Simulation summary

At the DFT-r2SCAN level, hexagonal HfIrAs in No. 186 shows an average volume per atom of 17.5 Å³/atom.
At the r²SCAN+rVV10 level, BiHfTaS6 in R3 shows an average volume per atom of 23.1 Å³/atom.
According to DFT-PBE, trigonal ZnBeF4 (zinc fluoroberyllate) in No. 152 has an average volume per atom of 14.9 Å³/atom.
According to DFT-PBE, Li2MnTeO6 in R3 has an average volume per atom of 9.7 Å³/atom.
At the DFT-PBE level, tetragonal ZrTiSb in No. 139 shows an average volume per atom of 20.7 Å³/atom.
At the DFT-PBE level, hexagonal LaSeCl in No. 189 shows an average volume per atom of 27.0 Å³/atom.
According to DFT-r2SCAN, rhombohedral Na5Sn2 in No. 166 has an average volume per atom of 26.9 Å³/atom.
In experiments on AgEuSeF (P4/nmm), the volume is 19.89 Å³/atom (293 K, diffraction). According to DFT-r2SCAN, tetragonal AgEuSeF in No. 129 has an average volume per atom of 19.7 Å³/atom.
According to r²SCAN+rVV10, monoclinic Ba4HgCdP4 in No. 8 has an average volume per atom of 30.2 Å³/atom.
At the r²SCAN+rVV10 level, monoclinic Cs8Co2Se6I3 in No. 8 shows an average volume per atom of 40.4 Å³/atom.
At the r²SCAN+rVV10 level, MgGeO2(OH)2 in P21/c shows an average volume per atom of 7.7 Å³/atom.
According to DFT-r2SCAN, Tl3FeO6 in Ia-3 has an average volume per atom of 13.7 Å³/atom.